| crystal | space group | system | theory | remark | result | experiment |
|---|---|---|---|---|---|---|
| NiCoSrBaO₅ | Pmmm | (100) biaxial strain, ε = -1.5% | DFT (PBE) | - | volume 12.8 Å³ per atom | - |
| Al | Fm-3m | - | WC | - | density of states within about 0.2 eV of the Fermi level 0.384 states/eV per atom; mean Fermi velocity 14.94 10⁵ m/s | - |
| Ga5AlN6 | Cm | -2.4% biaxial strain in the (001) plane | GFN1-xTB (tight binding) | - | energy relative to the unstrained cell 8.337 meV/atom; mean in-plane stress, positive in tension -4.440 GPa | - |
| MgCl2 | - | sheet | DFT (PBEsol) | - | mean distance to the nearest neighbour 2.497 Å; height between the outermost atoms 2.750 Å; lattice constant a 3.610 Å; mean distance from the Cl site to its 3 nearest neighbours 2.497 Å | - |
| BeSeO₄ (beryllium selenate) | I4̄ | using the BeSO₄ cell parameters | MACE-MPA-0 (machine-learned potential) | - | lowest optical phonon at the zone centre (negative if imaginary) 197.4 cm⁻¹ | - |
| LiKBrI | R3m | under 1.5 GPa pressure | DFT (PBEsol) | - | mean electron mass 0.35 electron masses | - |
| AlGaAsSb | R3m | - | DFT (PBE) | - | volume 27.0 Å³ per atom | - |
| LiMgPt4 | P-6 | - | DFT (PBEsol) | - | volume 14.6 Å³ per atom | - |
| Si3GeSn2 | Imm2 | -2% biaxial strain in the (001) plane | GFN1-xTB (tight binding) | - | volume 25.1 Å³ per atom | - |
| NiCoRu | P3m1 | (0001) biaxial strain, ε = +3% | DFT (PBEsol) | doubtful | net moment 0.59 μB per atom | - |
| Al₄NiAg₂Co | I4mm | - | SevenNet-l3i5 (machine-learned potential) | - | bulk modulus 138 GPa | - |
| cubic perovskite cesium magnesium fluoride | - | - | PBE+U | - | shear modulus (Hill average) 36.24 GPa; Young's modulus (Hill average) 91.18 GPa; elastic constant C11 94.03 GPa; elastic constant C12 47.25 GPa; elastic constant C44 48.59 GPa | - |
| MoWSTe₃ | - | free-standing 2D crystal | DFT (PBEsol) | - | lattice constant a 3.407 Å; lattice constant b 5.875 Å; mean distance to the nearest neighbour 2.549 Å; height between the outermost atoms 3.750 Å | - |
| Nb₂O₅ (niobium(V) oxide) | C2/m | - | DFT (PBE) | - | lowest optical phonon at the zone centre (negative if imaginary) 95.93 cm⁻¹ | - |
| Nb₂CGe MAX phase | P6₃/mmc | - | rVV10 | - | computed band gap 0.00 eV | band gap 0 eV (a metal, no gap) |
| tetragonal tungsten disilicide | - | (001)-plane biaxial strain: -3.6%, cell clamped out of plane | DFT (PBEsol) | doubtful: differences from other cells or methods may come from unequal k-meshes, smearings or other settings; without LO-TO splitting | top optical phonon 464 cm⁻¹ | WSi2 (I4/mmm): highest zone-centre phonon 450 cm⁻¹ (film, Raman scattering) |
| Ta₂AsP | Imm2 | (001) biaxial strain, ε = +0.5% | PET-OMat-S (machine-learned potential) | - | volume 16.8 Å³ per atom | - |
| zinc-blende aluminium phosphide | - | - | GW (G₀W₀@PBE) | - | computed smallest direct gap 4.143 eV | smallest direct gap 3.62 eV |
| ScGe₂SbS₅ | P3m1 | - | DFT-LDA | - | hole mass (harmonic mean over directions) 0.411 m_e | - |
| InSbO₂S₂ | Cmmm | - | LAK | doubtful: it includes the strain energy of another functional's geometry | energy of formation -1.00 eV per atom | - |
| VScCa₂O₆ | P2₁/c | - | CHGNet 0.3.0 (machine-learned potential) | - | bulk modulus 138 GPa | - |
| zabuyelite (Li2CO3) | C2/c | +2.4% biaxial strain in the (001) plane | DFT (PBE) | - | computed band gap 5.08 eV | unstrained Li2CO3 (C2/c): optical gap 7.5 eV (roughly, between 7.1 and 7.6 eV by the onset's assumed shape, at 295 K, by reflection electron energy loss spectroscopy) |
| Ti₂CaSr₂O₇ | I4mm | - | DFT (PBE) | - | mean electron mass 0.61 electron masses | - |
| Y2ScInN4 | C2/m | - | DFT-LDA | - | computed smallest direct gap 1.365 eV | - |